Computed values

C12H4F4Cl2Se2 (space group P-1) was studied in r2SCAN+D3(BJ), where its atomic volume equals 13.3 Å^3/atom.

triclinic C6H8B2O4 (space group P-1, #2) ((010) biaxial strain, ε = +1.2%) was studied in PET-MAD-S 1.6+D3(BJ) (machine-learned potential), where its atomic volume equals 8.9 Å^3/atom. Experiment gives unstrained C6H8B2O4 (P-1) a volume of 9.30 Å³/atom (293 K, diffraction).

Within GGA-PBEsol, FeB (space group I41/amd) (at 10 GPa) is found to have an atomic volume of 7.6 Å^3/atom. Measurements on FeB (Pnma) at ambient pressure find a volume of 8.23 Å³/atom (300 K, diffraction).

Within GGA-PBEsol, rhombohedral KTlMnSnI6 (space group R3, #146) is found to have an atomic volume of 39.0 Å^3/atom.

Within GGA-PBEsol, hexagonal Ni8CuAu3 (space group P-6m2, #187) (under 6 GPa pressure) is found to have an atomic volume of 12.1 Å^3/atom.

PbSnMgTe3 (space group Imm2) was studied in MACE-MPA-0 (machine-learned potential), where its atomic volume equals 31.8 Å^3/atom.

Within r²SCAN, monoclinic Cd2Ge2PAs3 (space group C2, #5) is found to have an atomic volume of 24.6 Å^3/atom.

tetragonal SrNiPtSn2 (space group P4/nmm, #129) was studied in PET-OMat-S (machine-learned potential), where its atomic volume equals 22.6 Å^3/atom.

Within GFN1-xTB (tight binding), triclinic InGa2BP4 (space group P1, #1) (remark: doubtful: this method may have relaxed the cell to another structure than the given one) is found to have an atomic volume of 21.1 Å^3/atom.

Within GGA-PBEsol, rhombohedral CuAlF6 (space group R-3, #148) is found to have an atomic volume of 10.8 Å^3/atom.

Within HSE06+D3, α-HgS (under 2 GPa pressure) is found to have an atomic volume of 23.0 Å^3/atom. Experimentally, HgS (P3221) at ambient pressure has a volume of 23.55 Å³/atom (diffraction).

Within GGA-PBEsol, HfCoGe (space group Pnma) is found to have an atomic volume of 14.7 Å^3/atom.

Within r2SCAN+rVV10, monoclinic CuPbS3 (space group P2_1/m, #11) (remark: doubtful: the cell's symmetry or starting geometry may have kept it from a lower structure) is found to have an atomic volume of 24.6 Å^3/atom.

SmCoSi (space group P4/nmm) (at 6 GPa) was studied in r²SCAN, where its atomic volume equals 17.3 Å^3/atom.

RhNi7 (space group Fm-3m) (-1.6% biaxial strain in the (001) plane) was studied in GGA-PBEsol, where its atomic volume equals 10.7 Å^3/atom.

Within SevenNet-l3i5 (machine-learned potential), UPtGa5 (space group P4/mmm) is found to have an atomic volume of 18.7 Å^3/atom.